First-principles data

Task: estimate the MACE-MPA-0 (machine-learned potential) result for As4O4SeTe (C2/m).
Answer: atomic volume 20.5 Å3/atom

Task: estimate the PBE result for hexagonal VTaN$_{2}$ (P$\bar{6}$m2).
Answer: atomic volume 9.9 Å3/atom

Q: What does optB86b-vdW give for cubic SnGe (F$\bar{4}$3m)?
A: The atomic volume is 29.2 Å3/atom.

Task: estimate the PET-MAD-S 1.6 (machine-learned potential) result for tetragonal ZrHfN$_{2}$ (P4mm) ((001) biaxial strain, ε = +1%).
Answer: atomic volume 12.1 Å3/atom

Q: What does PET-OMat-S (machine-learned potential) give for orthorhombic Sn$_{2}$Hf$_{4}$SiGeO$_{16}$ (Pmmm) (ε_[010] = -0.5%, uniaxial)?
A: The atomic volume is 11.7 Å3/atom.

Q: What does PET-MAD-S 1.6 (machine-learned potential) give for trigonal Zn$_{2}$MgS$_{2}$Se (P3m1)?
A: The atomic volume is 21.7 Å3/atom.

Task: estimate the PET-OMat-S (machine-learned potential) result for orthorhombic PbAu$_{4}$SiP$_{4}$ (Amm2).
Answer: atomic volume 20.7 Å3/atom

Q: What does MACE-MPA-0 (machine-learned potential) give for ZrTiV4Si12 (P2)?
A: The atomic volume is 13.5 Å3/atom.

Q: What does PBEsol give for rhombohedral GaIn$_{3}$O$_{6}$ (R3) ((0001) biaxial strain, ε = -3%)?
A: The atomic volume is 11.6 Å3/atom.

Q: What does PET-OMat-S (machine-learned potential) give for tetragonal SnFeBa$_{2}$O$_{6}$ (P4/mmm) (ε_[001] = -2.25%, uniaxial)?
A: The atomic volume is 13.8 Å3/atom.

Task: estimate the PBEsol result for orthorhombic BaTeSe (Fmmm).
Answer: atomic volume 34.1 Å3/atom

Q: What does MACE-MPA-0 (machine-learned potential) give for orthorhombic Ti$_{2}$SrBa$_{3}$O$_{8}$ (Amm2)?
A: The atomic volume is 15.4 Å3/atom.

Task: estimate the LDA result for GaAl4P4As (R3m) (at 6 GPa).
Answer: atomic volume 19.2 Å3/atom

Q: What does MACE-MPA-0 (machine-learned potential) give for orthorhombic CuLaRbO$_{3}$ (Imm2) (at p = 2 GPa)?
A: The atomic volume is 15.6 Å3/atom.

Task: estimate the PBEsol result for rhombohedral MoZrN$_{2}$ (R$\bar{3}$m) (at p = 10 GPa).
Answer: atomic volume 10.4 Å3/atom

Q: What does MACE-MPA-0 (machine-learned potential) give for rhombohedral AgNaClBr (R3m)?
A: The atomic volume is 24.8 Å3/atom.

Q: What does PBE give for monoclinic Ni$_{3}$PtCo$_{2}$Fe$_{6}$ (Pm) ((001) biaxial strain, ε = +1.2%)?
A: The atomic volume is 11.9 Å3/atom.

Q: What does PBEsol give for orthorhombic TaTiO$_{4}$ (Cmc2$_{1}$) (at p = 5 GPa)?
A: The atomic volume is 11.3 Å3/atom.

Task: estimate the optB86b-vdW result for orthorhombic SnSi$_{5}$ (Imm2) (at p = 1 GPa).
Answer: atomic volume 22.2 Å3/atom

Task: estimate the SevenNet-l3i5 (machine-learned potential) result for tetragonal Sn$_{3}$HfO$_{8}$ (P$\bar{4}$2m).
Answer: atomic volume 11.8 Å3/atom

Q: What does r2SCAN give for NiAs-type BiRh?
A: The atomic volume is 21.0 Å3/atom.
When it is measured, the volume is 20.55 Å³/atom (diffraction).

Q: What does PBE give for monoclinic Ga$_{3}$Ag$_{3}$Ca$_{2}$ (Pm) ((010) biaxial strain, ε = +1.5%)?
A: The atomic volume is 21.9 Å3/atom.

Q: What does vdW-DF-C09 give for trigonal Mo$_{5}$W$_{3}$N$_{8}$ (P$\bar{3}$m1)?
A: The atomic volume is 10.0 Å3/atom.

Task: estimate the r2SCAN result for trigonal Pb$_{5}$Ge$_{11}$ (P3m1) ((0001) biaxial strain, ε = +2%).
Answer: atomic volume 29.2 Å3/atom